Simulation summary

Q: What does DFT (r2SCAN) give for Y₃Au₂Ga (#123)?
A: The cell length a is 3.579 Å, the lattice constant c is 10.77 Å, the ρ_calc is 8.794 g cm⁻³, the mean NN distance is 3.091 Å and the mean separation ⟨d⟩ between gallium and its 8 closest neighbors is 3.102 Å.

Q: What does DFT (r2SCAN) give for In8P2As3Sb3 (Cm)?
A: The cell length a is 7.621 Å, the b is 4.400 Å and the lattice constant c is 28.96 Å.

Task: estimate the DFT (r2SCAN) result for Ge₇Si₃ (#8).
Answer: cell length a 13.12 Å, b 3.958 Å and lattice constant c 9.693 Å

Q: What does DFT (PBEsol) give for Fe₂Pd₅ (#15)?
A: The cell length a is 12.05 Å, the b is 4.641 Å, the lattice constant c is 6.993 Å, the ρ_calc is 10.96 g cm⁻³, the mean NN distance is 2.617 Å and the conventional-cell β is 94.15 deg.

Task: estimate the hybrid DFT (HSE06) result for NiBi₂PtO₆ (#146).
Answer: cell length a 5.621 Å and lattice constant c 13.74 Å

Task: estimate the DFT (r2SCAN) result for an Ir substitutional on Ge in GeS₂ (#122) (x_Ir = 10%).
Answer: cell length a 5.723 Å, lattice constant c 8.896 Å, mean dopant–neighbour distance over the 4 closest atoms 2.232 Å and change in average atomic volume 0.202 %

Q: What does DFT (r2SCAN) give for InAl₂N₃ (#44)?
A: The cell length a is 3.212 Å, the b is 9.716 Å and the lattice constant c is 4.579 Å.

Q: What does DFT (r2SCAN) give for a B substitutional on C (site 1 of 2) in beta-Nb₂C (x_B = 8.33%)?
A: The cell length a is 5.442 Å, the lattice constant c is 4.961 Å, the mean dopant–neighbour distance over the 6 closest atoms is 2.253 Å and the change in average atomic volume is 0.681 %.

Task: estimate the DFT (PBEsol) result for a vanadium substitutional on In in Pd₃In (#221) (sublattice concentration 1/8).
Answer: cell length a 3.951 Å, mean dopant–neighbour distance over the 12 closest atoms 2.724 Å and change in average atomic volume -1.391 %

Task: estimate the DFT (r2SCAN) result for an As substitutional on N in YTiNO₂ (#24) (sublattice concentration 1/8).
Answer: cell length a 5.542 Å, b 5.618 Å, lattice constant c 7.707 Å, mean dopant–neighbour distance over the 2 closest atoms 2.316 Å and change in average atomic volume 4.427 %

Task: estimate the DFT (r2SCAN) result for Ti2Ni3 (Cmcm).
Answer: cell length a 13.25 Å, b 4.432 Å, lattice constant c 4.295 Å, ρ_calc 7.158 g cm⁻³, mean NN distance 2.442 Å and minimum distance between any two atoms 2.416 Å

Task: estimate the DFT (r2SCAN) result for a Sc substitutional on Ti in TiWCo₄ (#187) (sublattice concentration 1/6).
Answer: cell length a 4.735 Å, lattice constant c 7.691 Å, mean dopant–neighbour distance over the 16 closest atoms 2.831 Å and change in average atomic volume 0.818 %

Q: What does hybrid DFT (HSE06) give for LiSrSb (#129)?
A: The cell length a is 4.743 Å, the lattice constant c is 7.387 Å, the ρ_calc is 4.322 g cm⁻³, the mean NN distance is 3.034 Å and the mean separation ⟨d⟩ between antimony and its 4 closest neighbors is 2.879 Å.

Q: What does DFT (r2SCAN) give for As substituting for N (site 3 of 5) in InGa5N5Sb (P3m1) (1 in 15)?
A: The cell length a is 3.314 Å, the lattice constant c is 18.87 Å, the mean dopant–neighbour distance over the 4 closest atoms is 2.504 Å and the change in average atomic volume is 0.378 %.

Task: estimate the DFT (r2SCAN) result for a Ta substitutional on Hf (4-fold site) in Hf₆PdAs₂ (#157) (sublattice concentration 1/18).
Answer: cell length a 7.455 Å, lattice constant c 3.597 Å, mean dopant–neighbour distance over the 4 closest atoms 2.716 Å and change in average atomic volume -0.695 %

Q: What does DFT (PBEsol) give for Ag₄SnSb (#123)?
A: The cell length a is 3.700 Å, the lattice constant c is 8.557 Å, the ρ_calc is 9.526 g cm⁻³, the mean NN distance is 2.836 Å and the minimum distance between any two atoms is 2.828 Å.

Task: estimate the DFT (r2SCAN) result for Ge substituting for Bi in Ti6PdBi (Pm-3) (1 in 4).
Answer: cell length a 5.132 Å, mean dopant–neighbour distance over the 12 closest atoms 2.813 Å and change in average atomic volume -1.751 %

Task: estimate the DFT (r2SCAN) result for a sheet of AgP₂F₁₂.
Answer: cell length a 5.090 Å, b 5.110 Å and vertical height h between the lowest and highest atoms 6.686 Å

Q: What does DFT (r2SCAN) give for an O substitutional on N (3-fold site) in a sheet of W₂N₃ (sublattice concentration 1/21)?
A: The cell length a is 2.892 Å, the vertical height h between the lowest and highest atoms is 5.183 Å, the mean dopant–neighbour distance over the 3 closest atoms is 2.063 Å and the areal strain based on area per atom is -0.203 %.

Q: What does DFT (r2SCAN) give for a Ga substitutional on Si in Co₃Si (#194) (sublattice concentration 1/6)?
A: The cell length a is 4.923 Å, the lattice constant c is 4.074 Å, the mean dopant–neighbour distance over the 12 closest atoms is 2.498 Å and the change in average atomic volume is 5.555 %.

Q: What does DFT (PBEsol) give for a Ni substitutional on Al in Ag₉Al₂Sn (#123) (sublattice concentration 1/4)?
A: The cell length a is 4.121 Å, the lattice constant c is 11.78 Å, the mean dopant–neighbour distance over the 12 closest atoms is 2.817 Å and the change in average atomic volume is -1.230 %.

Task: estimate the DFT (r2SCAN) result for NbRuCu₄ (#216).
Answer: cell length a 6.714 Å

Task: estimate the DFT (r2SCAN) result for Hf₄C₃S (#166).
Answer: cell length a 3.355 Å and lattice constant c 33.96 Å

Q: What does DFT (r2SCAN) give for kesterite-type Cu₂ZnGeTe₄?
A: The cell length a is 6.023 Å and the lattice constant c is 11.99 Å.

Task: estimate the DFT (r2SCAN) result for Pd substituting for Al in NiAs-type AlP (P63/mmc) (1 in 24).
Answer: cell length a 3.592 Å, lattice constant c 5.722 Å, mean dopant–neighbour distance over the 6 closest atoms 2.505 Å and change in average atomic volume -0.055 %

Q: What does r2SCAN+D3(BJ) give for a P substitutional on Se (site 2 of 3) in WMo₂S₃Se₃ (#156) (sublattice concentration 1/12)?
A: The cell length a is 3.237 Å, the lattice constant c is 18.73 Å, the mean dopant–neighbour distance over the 3 closest atoms is 2.379 Å and the change in average atomic volume is -1.292 %.

Q: What does DFT (r2SCAN) give for Ti₂Co₂NiSi₄ (#164)?
A: The cell length a is 3.809 Å and the lattice constant c is 9.815 Å.

Task: estimate the DFT (r2SCAN) result for Nb₄B₂SnP (#187).
Answer: cell length a 3.321 Å and lattice constant c 12.81 Å

Q: What does DFT (r2SCAN) give for La₇Ir₃ (#186)?
A: The cell length a is 10.15 Å and the lattice constant c is 6.625 Å.
Measurements on La7Ir3 (P63mc) find a = 10.238, c = 6.469 Å (hexagonal Th7Fe3 type, diffraction).

Q: What does DFT (PBEsol) give for Ag₂Zn₂Sn (#127)?
A: The cell length a is 7.894 Å, the lattice constant c is 2.841 Å, the ρ_calc is 8.726 g cm⁻³, the mean NN distance is 2.688 Å and the minimum distance between any two atoms is 2.602 Å.

Q: What does DFT (r2SCAN) give for HfTiMoC₂N (#44)?
A: The cell length a is 3.134 Å, the b is 4.342 Å, the lattice constant c is 9.548 Å, the ρ_calc is 9.209 g cm⁻³, the mean NN distance is 2.148 Å and the mean separation ⟨d⟩ between hafnium and its 6 closest neighbors is 2.232 Å.

Task: estimate the DFT (r2SCAN) result for V₄C₂Si (#63).
Answer: cell length a 3.037 Å, b 9.732 Å and lattice constant c 10.29 Å